| crystal | space group | case | functional | remark | result | observed |
|---|---|---|---|---|---|---|
| GeSiO4 | C2 | -3% biaxial strain in the (001) plane | DFT-LDA | - | energy relative to the unstrained cell 6.172 meV/atom; mean in-plane stress, positive in tension -2.448 GPa | - |
| GeSi2O6 | C222 | - | GGA-PBE | - | volume 14.9 Å³ per atom | - |
| InGaAl2O6 | P-3m1 | - | GGA-PBEsol | - | calculated smallest direct gap 2.756 eV | - |
| TaNi3 | Pmmn | - | GGA-PBE | - | lattice constant a 4.250 Å; lattice constant b 5.115 Å; lattice constant c 4.553 Å; density 11.98 g/cm³; mean distance to the nearest neighbour 2.536 Å; shortest distance from Ta to its first shell of neighbours 2.561 Å | a = 4.25, b = 5.114, c = 4.542 Å (diffraction, on the paper's own axes) |
| cubic ZnCd<sub>3</sub>Te<sub>4</sub> | P-43m | - | GGA-PBEsol | - | volume 32.5 Å³ per atom | - |
| Ga<sub>5</sub>AlSe<sub>6</sub> | - | sheet, under an in-plane biaxial strain of +0.75% | r²SCAN | doubtful | ionization potential 6.00 eV | - |
| NbMoS2Se2 | P3m1 | -1.2% biaxial strain in the (0001) plane | GFN1-xTB (tight binding) | - | volume 17.6 Å³ per atom | - |
| trigonal Cd<sub>2</sub>SSe | P3m1 | (11-20)-plane biaxial strain: -1.5% | GGA-PBEsol | - | calculated smallest direct gap 0.655 eV | - |
| TiCoNiSi6 | I4mm | +3% uniaxial strain along [100] | GGA-PBE | - | lattice constant c 18.91 Å; density 4.263 g/cm³; mean distance to the nearest neighbour 2.359 Å; shortest distance from Co to its first shell of neighbours 2.273 Å; longest distance from Co to its first shell of neighbours 2.361 Å; mean transverse strain -0.817 % | - |
| Mo | - | 4.5 GPa | rev-vdW-DF2 | - | calculated band gap 0.00 eV | Mo (Im-3m) at ambient pressure: band gap 0 eV (a metal, no gap) |
| TaTiC2 | P4/mmm | +1.6% uniaxial strain along [100] | GGA-PBE | - | density of states within about 0.2 eV of the Fermi level 0.303 states/eV per atom; mean Fermi velocity 6.902 10⁵ m/s; energy relative to the unstrained cell 4.074 meV/atom; uniaxial stress, positive in tension 7.657 GPa | - |
| ferroelectric NbLiO<sub>3</sub> | R3c | ε<sub>biax</sub> = +2.4% in the (10-10) plane, all other strains zero | GGA-PBEsol | - | hole mass (harmonic mean over directions) 2.157 m_e; energy relative to the unstrained cell 9.246 meV/atom; mean in-plane stress, positive in tension 6.039 GPa | - |
| tetragonal Al<sub>5</sub>Rh<sub>4</sub>Co | P4/m | - | r²SCAN | - | density of states within about 0.2 eV of the Fermi level 0.284 states/eV per atom | - |
| rhombohedral Sn<sub>3</sub>Ge<sub>3</sub>N<sub>8</sub> | R3 | - | SevenNet-l3i5 (machine-learned potential) | - | volume 13.6 Å³ per atom | - |
| PtLi4 | Im-3m | - | revTPSS | doubtful: it includes the strain energy of another functional's geometry | energy of formation -0.10 eV per atom | - |
| tetragonal ZrHfN<sub>2</sub>F<sub>2</sub> | P-4m2 | +1% uniaxial deformation along [110] | PET-MAD-S 1.6 (machine-learned potential) | - | volume 11.5 Å³ per atom | - |
| GeSnSSe | R3m | - | optB88-vdW | - | bulk modulus 36 GPa | - |
| Zr6Ni16Ge7 | Fm-3m | - | GGA-PBE | - | volume 13.6 Å³ per atom | - |
| Ga4Al2SbPAs4 | C2 | -2% biaxial strain in the (001) plane | GGA-PBEsol | - | mean electron mass 0.07 electron masses | - |
| monoclinic CrTi<sub>2</sub>N<sub>3</sub> | C2/c | - | GGA-PBEsol | - | density 5.846 g/cm³; mean distance to the nearest neighbour 2.062 Å; lattice constant a 5.064 Å; lattice constant b 8.818 Å; lattice constant c 5.115 Å; β of the conventional cell 109.3 ° | - |
| Sn7ZnO8 | Pmm2 | -1% biaxial strain in the (001) plane | PBE+D3(BJ) | - | mean electron mass 0.36 electron masses | - |
| BaSr2Sn3O9 | P-3m1 | - | LAK | doubtful | hole mass (harmonic mean over directions) 1.066 m_e | - |
| Ba2LaTaO6 | R-3 | - | SevenNet-l3i5 (machine-learned potential) | doubtful: the cell is unstable against strain in DFT | elastic constant C11 51.64 GPa; elastic constant C12 236.7 GPa; elastic constant C13 84.86 GPa; elastic constant C33 166.4 GPa; elastic constant C44 -110.8 GPa | - |
| K2NiF4-type NiLa<sub>2</sub>O<sub>4</sub> | - | 2 GPa | revPBE | - | calculated band gap 0.00 eV | NiLa2O4 (K2NiF4 type, I4/mmm) at ambient pressure: band gap 4.0 eV |
| hexagonal CdMgNa<sub>2</sub> | P6<sub>3</sub>/mmc | uniaxially strained by +4.5% along [1-100], zero transverse strain | MACE-MPA-0 (machine-learned potential) | - | energy relative to the unstrained cell 5.603 meV/atom; uniaxial stress, positive in tension 1.294 GPa | - |
| orthorhombic AlInNAs | Pmm2 | - | r²SCAN | - | density 5.253 g/cm³; mean distance to the nearest neighbour 2.144 Å; lattice constant a 3.447 Å; lattice constant b 3.914 Å; lattice constant c 5.407 Å; mean distance from the N site to its 4 nearest neighbours 2.101 Å | - |
| orthorhombic Re<sub>3</sub>B | Cmcm | +2% uniaxial deformation along [100] | GGA-PBE | - | volume 12.6 Å³ per atom | unstrained Re3B (Cmcm): volume 12.21 Å³/atom (diffraction) |
| Sn2SeTe3 | P3m1 | - | DFT-LDA | - | density of states within about 0.2 eV of the Fermi level 0.564 states/eV per atom | - |
| Zn2SSe | Pmn21 | +1.6% biaxial strain in the (010) plane | r²SCAN | - | lattice constant a 3.963 Å; lattice constant b 6.681 Å; lattice constant c 6.505 Å; density 4.662 g/cm³; mean distance to the nearest neighbour 2.374 Å; shortest distance from Zn to its first shell of neighbours 2.337 Å | - |
| tetragonal Fe<sub>2</sub>Ca<sub>3</sub>O<sub>6</sub> | I4/mmm | - | PET-OMat-S (machine-learned potential) | - | bulk modulus 118 GPa | - |
| trigonal Zn<sub>4</sub>S<sub>3</sub>Se | P3m1 | -1% uniaxial deformation along [0001] | Stillinger-Weber (force field) | - | energy relative to the unstrained cell 0.607 meV/atom; uniaxial stress, positive in tension -0.952 GPa | - |
| cubic CdIn<sub>2</sub>S<sub>4</sub> | Fd-3m | - | DFT-LDA | - | volume 22.3 Å³ per atom | volume 22.48 Å³/atom (diffraction) |